| compound | symmetry | case | method | remark | result | expt. |
|---|---|---|---|---|---|---|
| Pt2Cu13 | P-1, #2 | (100) facet, 10.6 Å film | SG4 | doubtful: it includes the strain energy of another functional's geometry | surface formation energy 2.0 J m-2 | - |
| Ba3Sc2Cu2O5S2 | I4/mmm, #139 | - | vdW-DF3-opt2 | - | calculated widest DOS gap near the Fermi level E_F 1.690 eV; calculated highest occupied to lowest unoccupied eigenvalue gap 1.690 eV | band gap = 3.27 eV (powder, diffuse reflectance) |
| BaPtCu | P-6m2 | Au substituting for Pt, 1 in 8 | r²SCAN | - | density of states N(E) averaged over approximately E_F ± 0.4 eV 0.385 states/eV per atom | - |
| Ru5Rh2Al7 | P2/m, #10 | Fe_Rh, 1 in 4 | HSE06 | doubtful: it includes the strain energy of another functional's geometry | substitution energy 1.4 eV | - |
| Mg8ScPt6 | R-3, #148 | (10-11) facet, 12.3 Å film | rVV10 | - | calculated band-gap energy 0.0 eV | - |
| HSbS2 | P-1, #2 | V_H[0], 32-atom cell | rVV10 | - | calculated widest DOS gap near the Fermi level E_F 0.949 eV; calculated highest occupied to lowest unoccupied eigenvalue gap 0.000 eV | - |
| Rb2MgCl2Br2 | I4/mmm, #139 | (100) facet, 5.0 Å film | HSE06 | - | valence band maximum below the vacuum level 6.8 eV | - |
| Y5InSe4 | I4/m | - | BLYP | - | density of states N(E) averaged over approximately E_F ± 0.2 eV 0.393 states/eV per atom | - |
| Zr3AlN | Cmcm | Pb substituting for Zr (14-fold site), 16.7% Pb | r²SCAN | - | a-axis lattice constant 3.305 Å; b-axis length 11.60 Å; c-axis lattice parameter 9.607 Å; ⟨d_NN⟩ (dopant site, 2-fold coordination) 2.672 Å; change in cell volume per atom 5.237 % | - |
| Fe4Ni3 | R3m, #160 | (11-20) facet, 4.9 Å film | PBEsol | - | density of states N(E) averaged over approximately E_F ± 0.2 eV 1.128 states/eV per atom; spin polarization near E_F -63.59 %; largest local magnetic moment (spin contribution) 2.933 μB | - |
| ScZr4In | C2/m, #12 | Hf_Sc, 1 in 6 | r²SCAN | - | substitution energy 0.4 eV | - |
| ScAs3S6 | P21/m, #11 | O_S (site 2 of 6), 1 in 24 | rVV10 | - | substitution energy -1.1 eV | - |